DFT results

AuO2F6 [P-1], +1.5% biaxial strain in the (001) plane by rev-vdW-DF2 => calculated band gap 0.0 eV
MgSc₂GeO₆ [P2₁/c], at 10 GPa by r²SCAN => calculated band gap 5.2 eV
Ba2BiTaO6 [I4/m] by GGA-PBEsol => calculated band gap 2.7 eV; vs observed: Ba2BiTaO6 (R-3): band gap 3.2 eV (film, 40 nm, optical absorption)
10H-SiC [P3m1], +2% uniaxial strain along [1-100] by PBE0@PBE => calculated band gap 3.4 eV; vs observed: unstrained SiC (α, P63mc): band gap 3.0 eV (300 K)
wurtzite BN by AM05 => calculated band gap 5.0 eV; vs observed: BN (hexagonal, P63/mmc): band gap 5.95 eV (single crystal, direct)
ZnGa₂S₂Se₂ [C2] by HSE06@PBE => calculated band gap 2.8 eV
InGaTeSe [Ima2], -1% uniaxial strain along [100] by GGA-PBE => calculated band gap 0.0 eV
In3Ga2P5 [R3m], -1.5% biaxial strain in the (0001) plane by GGA-PBEsol => calculated band gap 0.6 eV
BaSnO2 [Cmc21] by HSE06@PBE => calculated band gap 2.0 eV
Hg₃SSeTe [Imm2] by LAK => calculated band gap 0.0 eV
KMgF₃ fluoroperovskite by GW (G0W0@PBE) => calculated band gap 11.0 eV
Cu2InGaO4 [P-3m1], +1.12% shear strain between [1-100] and [0001] by GW (G0W0@PBE) => calculated band gap 1.6 eV
ordered Mg₀.₅Cd₀.₅S [R3̄m] by GW (G0W0@PBE) => calculated band gap 2.4 eV
ordered Ta₀.₅Nb₀.₅N [Pmma] by GGA-PBEsol => calculated band gap 0.0 eV
RuCoMnNi [Pmmm] by r²SCAN => calculated band gap 0.0 eV
SnGeSe2 [Pmn21] by rev-vdW-DF2 => calculated band gap 0.5 eV